hexagonal WO3 (P6/mmm) by PBEsol (remark: doubtful: it includes the strain energy of another functional's geometry) -> enthalpy of formation -2.2 eV/atom [experimental value: WO3 (P21/c): formation enthalpy = -2.122 eV/atom (298 K)]
wurtzite GaAs, -3% biaxial strain parallel to (0001) by GFN1-xTB (tight binding) (remark: without LO-TO splitting) -> maximum zone-center phonon frequency (no LO-TO splitting) 240 1/cm [experimental value: GaAs (P63mc): highest zone-centre phonon = 267 cm⁻¹ (nanostructure, Raman scattering at room temperature)]
FeSe (#194) by rev-vdW-DF2 -> electronic DOS in a window of about ±0.2 eV centered on the Fermi energy 1.106 states/eV per atom, mean Fermi speed 2.759 10⁵ m/s, spin polarisation in the vicinity of the Fermi level -39.95 %, highest spin moment of any atom 1.958 μB
MnP-type PtGe by r2SCAN+rVV10 -> electronic DOS in a window of about ±0.2 eV centered on the Fermi energy 0.246 states/eV per atom
Al5P4As (#44), uniaxially strained by -1% along [100] by r2SCAN -> computed direct gap E_g,dir 1.732 eV
Cd6S3Se2Te (#156), -1.5% biaxial strain parallel to (0001) by Stillinger-Weber (force field) -> strain energy per atom 4.513 meV per atom, average in-plane stress (tensile positive) -1.834 GPa
Cu10ScSr (#191), at 16 GPa by r2SCAN -> electronic DOS in a window of about ±0.4 eV centered on the Fermi energy 0.435 states/eV per atom
NiCo2RuSi8 (#123), at 2 GPa by PBE -> computed VBM–CBM gap 0.0 eV
t-Te by r2SCAN+rVV10 (remark: without LO-TO splitting) -> maximum zone-center phonon frequency (no LO-TO splitting) 137 1/cm [experimental value: highest zone-centre phonon = 141 cm⁻¹ (Raman at room temperature)]
Ge3Sn2SiN8 (#6), uniaxially strained by +2% along [100] by PBEsol -> longest Ge–neighbour distance in the first coordination sphere 1.873 angstrom, average transverse strain -0.582 %
Mn3Ni4ZnO12 (Im-3) by PBE+U -> V/N 10 A^3/atom
InAu3O2 (Pmma) by PBEsol+D3(BJ) (remark: doubtful: it includes the strain energy of another functional's geometry) -> enthalpy of formation 0.0 eV/atom
PdCoGeSi (Pm) by RPBE (remark: doubtful: it includes the strain energy of another functional's geometry) -> enthalpy of formation -0.4 eV/atom
L12 Al3Li by r2SCAN+D3(BJ)-ATM -> V/N 16 A^3/atom
TiGe3O8 (#71), in the unit cell of TiSi3O8 by HSE06 -> computed VBM–CBM gap 4.0 eV
InScN2 (#123) by PBE (remark: doubtful) -> hole effective mass m_h* harmonically averaged over directions 0.530 m_e
SnCu (#166) by PBEsol -> computed VBM–CBM gap 0.0 eV
antiperovskite SnSr3O, uniaxially strained by -3% along [110], zero transverse strain by PBE -> nearest-neighbor distance averaged over all atoms 2.759 angstrom, d_min(Sr–first shell) 2.551 angstrom, longest Sr–neighbour distance in the first coordination sphere 2.590 angstrom
GaIn3Se2S2 (#156), -2% biaxial strain parallel to (0001) by PET-OMat-S+D3(BJ) (machine-learned potential) (remark: without LO-TO splitting) -> maximum zone-center phonon frequency (no LO-TO splitting) 292 1/cm
MoHfN2 (#164), -2% biaxial strain parallel to (11-20) by PBE -> V/N 11 A^3/atom
TiSiC2 (#186), +0.8% biaxial strain parallel to (11-20) by PBE -> ε_zz (z normal to the (11-20) plane) -0.462 %
Pb3Ge2Se5 (#166) by PET-OMat-S (machine-learned potential) -> lowest optical-branch frequency at the BZ center (negative for an imaginary mode) -64.56 1/cm
elpasolite Cs2NaYF6 (Fm-3m) by PBEsol (remark: without LO-TO splitting) -> maximum zone-center phonon frequency (no LO-TO splitting) 468 1/cm [experimental value: highest zone-centre phonon = 468 cm⁻¹]
ZrNF (#216), uniaxially strained by -1% along [001] by PBEsol -> static ε_r 34
AgNiPdSn (P3m1) by PBEsol -> V/N 16 A^3/atom
AuPdCs2F6 (#225) by PBE -> enthalpy of formation -1.8 eV/atom
Al5Mg2 (#139), uniaxially strained by +2.4% along [110] by PBEsol -> V/N 18 A^3/atom
InZnScO4 (#160) by r2SCAN+rVV10 (remark: doubtful: it includes the strain energy of another functional's geometry) -> enthalpy of formation -2.4 eV/atom
Zn2CdSSe2 (#156), at 1.5 GPa by GW (G0W0@PBE) -> computed VBM–CBM gap 2.0 eV
TaTe2 (#166) by LDA -> lowest optical-branch frequency at the BZ center (negative for an imaginary mode) 111.7 1/cm
MoTiGe (#156) by LDA -> electronic DOS in a window of about ±0.2 eV centered on the Fermi energy 0.690 states/eV per atom, mean Fermi speed 2.717 10⁵ m/s
zinc-blende AlP, +3% biaxial strain parallel to (111) by GFN1-xTB (tight binding) -> V/N 22 A^3/atom